DFT results

Within MACE-MPA-0+D3(BJ) (machine-learned potential), Cd3SSe2 [Cmc21] is found to have a ΔEf of -0.6 eV per atom.
the (110) orthorhombic nickel monogermanide surface (thickness t = 8.7 Å) was studied in DFT (LDA), where its density of states N(E) averaged over approximately EF ± 0.2 eV equals 0.418 states/eV per atom.
A S-for-C substitution (S_C) in orthorhombic Si4CGe3 [Amm2] (substituted fraction x = 1/4) was studied in optB88-vdW, where its density of states N(E) averaged over approximately EF ± 0.4 eV equals 0.104 states/eV per atom.
The (110) surface plane of orthorhombic WMoSi4 (tungsten molybdenum silicide) [Cmme] (thickness t = 7.9 Å) was studied in PET-MAD-S 1.6 (machine-learned potential), where its surface formation energy equals 2.5 J m-2.
The (110) surface plane of clinocervantite (antimony dioxide) (thickness t = 10.1 Å) was studied in DFT-PBE (remark: doubtful: it includes the strain energy of another functional's geometry), where its surface formation energy equals 1.1 J m-2.
the (010) monoclinic Ga2AsN surface [Cm] (thickness t = 16.0 Å) was studied in HSE06@PBE, where its calculated lowest direct bandgap equals 1.909 eV.
Within DFT (LDA), a Ga-for-Si substitution (Ga_Si) (site 3 of 4) in monoclinic Ti8Si7Ge [C2/m] (substituted fraction x = 1/14) (remark: doubtful: it includes the strain energy of another functional's geometry) is found to have a substitution energy of 0.1 eV.
Within DFT-PBEsol, tetragonal BaAg2As2 (barium silver arsenide) [I4/mmm] is found to have a cell volume per atom of 23 Å3/atom. Experimentally, it has a volume of 23.02 Å³/atom (295 K, diffraction).
Within DFT-PBE, the (100) MnP-type chromium(III) phosphide surface (thickness t = 10.7 Å) (remark: doubtful) is found to have a surface formation energy of 2.5 J m-2.
NiCuAl2 [P4/mmm] was studied in DFT-PBEsol (remark: doubtful: the average over energy may be far from the value at the Fermi level itself, and can even change the other way), where its density of states N(E) averaged over approximately EF ± 0.4 eV equals 0.238 states/eV per atom.
CdCl2-type cobaltous chloride [R-3m] was studied in HSE03, where its magnetic moment equals 1.0 μ_B/atom.
the (11-20) rhombohedral Li2HCl surface [R-3m] (thickness t = 11.6 Å) was studied in DFT-r2SCAN, where its calculated energy band gap equals 4.3 eV.
Within PBE+D3(BJ), alpha-elemental magnesium (remark: doubtful) is found to have a density of states N(E) averaged over approximately EF ± 0.4 eV of 0.365 states/eV per atom.
A 2D form of cadmium dichloride was studied in DFT-r2SCAN, where its lattice parameter along the a axis equals 3.850 Å and its out-of-plane distance between the outermost atoms equals 2.888 Å.
The (10-10) surface of CoGe2 [P-3m1] (13.1 Å film) was studied in DFT-PBE, where its work function equals 4.3 eV.
Within HSE06@PBE, zinc-blende cadmium monosulfide is found to have a calculated lowest direct bandgap of 1.918 eV. Measurements on it find a band gap of 2.42 eV (sphalerite, 298 K).
Se substituting for Cl (next to 1 Ag and 3 Li) in LiAgCl2 [R3m] (1 in 14) was studied in DFT-PBEsol, where its lattice parameter along the a axis equals 4.005 Å, its c equals 19.70 Å, its avg. dopant–NN distance (4 neighbors) equals 2.518 Å and its atomic volume change ΔΩ/Ω0 equals 0.452 %.
Within DFT-PBEsol, Pb4Se3Te [C2/m] is found to have a separation of the closest pair of atoms of 3.054 Å.
A neutral Si vacancy (V_Si) in β-trisilicon tetranitride (N-rich limit, 28-atom supercell) was studied in DFT-PBEsol, where its formation energy E_f equals 9.0 eV.
Within DFT-PBE, a (110) film of In2TeSe (about 9 Å thick ({100} on the underlying cubic axes), with La for the outermost In) is found to have a mean nearest-neighbour distance of 3.040 Å, an out-of-plane distance between the outermost atoms of 7.646 Å and a dNN between a substituted site and the rest of the film of 3.080 Å.
A Sn-for-As substitution (Sn_As) in trigonal CaAs2O6 [P-31m] (substituted fraction x = 1/6) was studied in DFT-r2SCAN, where its lattice parameter along the a axis equals 4.948 Å, its c equals 5.068 Å, its avg. dopant–NN distance (6 neighbors) equals 2.050 Å and its atomic volume change ΔΩ/Ω0 equals 3.374 %.
the (110) CsCl-type caesium iodide surface [Pm-3m] (thickness t = 13.2 Å) was studied in PBE+rVV10L, where its electron affinity equals 1.7 eV. When CsI (Pm-3m) is measured, the electron affinity is 0.1 eV.
The (110) surface of CsKTe3 [Cmc21] (20.8 Å film) was studied in DFT-PBE, where its mean nearest-neighbour distance equals 3.183 Å, its distance between the top and bottom atomic planes of the slab equals 20.12 Å and its separation of the closest pair of atoms equals 2.790 Å.
Within AM05, monoclinic SnPbGe2 (tin lead germanide) [Pm] is found to have a density of states N(E) averaged over approximately EF ± 0.4 eV of 0.216 states/eV per atom.